Computed values

Formula & Space group & System & experiment & Method & Result \\
\hline
Zr3W3C5 & Cm, no. 8 & - & - & rev-vdW-DF2 & density of electronic states g(E) within roughly 0.4 eV on either side of the Fermi level 0.373 states/eV per atom \\
TiW3S7Se & P3m1 & - & - & rev-vdW-DF2 & density of electronic states g(E) within roughly 0.4 eV on either side of the Fermi level 0.173 states/eV per atom \\
Cu2SnTe3 & Cc, no. 9 & ordered variant in P1 & - & PBEsol & density of electronic states g(E) within roughly 0.4 eV on either side of the Fermi level 0.252 states/eV per atom; total energy with respect to the Imm2-ordered phase 0.963 meV/atom \\
orthorhombic LuNiO3 & - & +2.25% [010]/[100] shear strain & LuNiO3 (Pnma): ordered moment = 1.4 μB (for Ni, the larger of two Ni sites' moments, at 2 K, by neutron diffraction, on a powder) & HSE06 & density of electronic states g(E) within roughly 0.4 eV on either side of the Fermi level 0.083 states/eV per atom; electron spin polarization in an energy window around E_F 100 %; largest local spin magnetic moment μ_spin 1.133 μ_B \\